DFT results

Formula, Space group, System, Functional, Remark, Result, expt.
GaAl2As3, I-4m2, -, DFT (PBEsol), -, mean atomic volume 22.8 Å³/atom, -
Zr2MoS6, C2/m, -, rVV10, -, mean atomic volume 21.6 Å³/atom, -
BaLaNO, R3m, +1% (10-10) biaxial strain, DFT (PBEsol), without LO-TO splitting, maximum zone-center phonon frequency (no LO-TO splitting) 445 cm-1, -
MgCdZn2Te4, P-42m, -, DFT-LDA, -, formation enthalpy -0.49 eV atom⁻¹, -
SrBi2Se6, P-31m, -, SCAN, -, calculated energy gap 0.00 eV, -
Ti3MoC3N, R3m, -, r2SCAN+SOC, doubtful: it includes the strain energy of another functional's geometry, formation enthalpy -1.05 eV atom⁻¹, -
BSi2As, I-42d, +1% (100) biaxial strain, DFT (PBEsol), -, mean atomic volume 16.3 Å³/atom, -
AlSbO4 (aluminum antimonate), P21, -, HSE06 hybrid DFT, -, mean atomic volume 20.0 Å³/atom, -
HfGe2 (hafnium digermanide), Cmcm, -3% (010) biaxial strain, DFT (PBEsol), -, softest optical mode frequency at q = 0 (negative if unstable) 83.61 cm-1, -
MgLi2SnTe4, I-4, at 2 GPa, HSE06 hybrid DFT, -, cell length a 6.314 Å; c-axis length 12.32 Å; density ρ 4.511 g/cm³; ⟨d_NN⟩ 2.684 Å; shortest Li nearest-neighbour distance 2.656 Å; d_max from Li to its first coordination shell 2.712 Å, -
LuGaTe3, Cmc21, lattice fixed to that of ScGaTe3, rVV10, without LO-TO splitting, maximum zone-center phonon frequency (no LO-TO splitting) 215 cm-1, -
In4C2SSe, I-4, -, r2SCAN meta-GGA, -, density ρ 5.758 g/cm³; ⟨d_NN⟩ 2.305 Å; cell length a 5.642 Å; c-axis length 10.77 Å; mean In-site bond distance (CN = 2) 2.181 Å, -
In4GaPAs4, R3m, "under biaxial strain of +4.5% in the (0001) plane, other dimensions fixed", HSE06 hybrid DFT, -, calculated minimum direct band gap 0.241 eV, -
Bi2Se3 (bismuth selenide), P21/m, -, DFT (PBEsol), -, Debye temperature from elastic constants 136.2 K, Bi2Se3 (R-3m): Debye temperature = 180 K
HfTiBS, P63mc, -, r2SCAN meta-GGA, -, formation enthalpy -1.28 eV atom⁻¹, -
MnZnSi, I4/mmm, -, HSE06 hybrid DFT, doubtful, formation enthalpy 0.23 eV atom⁻¹, -
Ir3RhP4S4, R3, -, r2SCAN meta-GGA, doubtful, electron effective mass 0.75 m₀, -
Li2AgAuZrS4, I222, -, HSE06 hybrid DFT, -, calculated minimum direct band gap 2.928 eV, -
Hg2Ge2P3As, C2, -, HSE06 hybrid DFT, -, mean atomic volume 23.1 Å³/atom, -
Pd7In, Fm-3m, -, DFT (PBEsol), without LO-TO splitting, maximum zone-center phonon frequency (no LO-TO splitting) 226 cm-1, -
Y2RhSi2, P4/mbm, -, r2SCAN meta-GGA, -, density ρ 5.852 g/cm³; ⟨d_NN⟩ 2.640 Å; cell length a 6.561 Å; c-axis length 4.442 Å; mean Rh-site bond distance (CN = 4) 2.560 Å, -
AlAsO4 (aluminum arsenate), Cmcm, -, DFT (PBEsol), -, formation enthalpy -1.95 eV atom⁻¹, AlAsO4 (P3121): formation enthalpy = -1431.1 kJ/mol (298.15 K)
Hf2InC (hafnium indium carbide), R3m, -, DFT (PBEsol), -, mean atomic volume 17.2 Å³/atom, -
Al5As2Sb3, I-4m2, -, r2SCAN meta-GGA, -, formation enthalpy -0.37 eV atom⁻¹, -
Ga2SiO5, Cmcm, -, optPBE-vdW, doubtful: it includes the strain energy of another functional's geometry, formation enthalpy -2.22 eV atom⁻¹, -
Ca4SrO5, I4/m, -, DFT (PBEsol), without LO-TO splitting, maximum zone-center phonon frequency (no LO-TO splitting) 412 cm-1, -
LiBSe2, I-42d, at 4.5 GPa, r2SCAN meta-GGA, -, change in cell volume -6.526 %, -
1T-TiS2, P-3m1, -, r2SCAN+D3(BJ), without LO-TO splitting, maximum zone-center phonon frequency (no LO-TO splitting) 380 cm-1, -
Sr2Co6Al3Ga, P-6m2, -, vdW-DF, doubtful: it includes the strain energy of another functional's geometry, SrCo3Ga2–SrCo3Al2 mixing energy (P6/mmm endmembers as reference) -0.047 meV per atom, -
GaP (gallium phosphide), Pa-3, -, DFT (PBEsol), -, mean atomic volume 18.4 Å³/atom, GaP (F-43m): volume = 20.24 Å³/atom (diffraction)
GaAl4PAs4, Imm2, -, DFT (PBEsol), -, "softest optical mode frequency at q = 0 (negative if unstable) 73.37 cm-1; orientationally averaged electronic relative permittivity ε_r,∞ 9.866; static refractive index n(0) averaged over directions 3.141", -
GaAlP2, P-4m2, -1.5% uniaxial strain along [100], DFT (PBEsol), without LO-TO splitting, maximum zone-center phonon frequency (no LO-TO splitting) 438 cm-1, -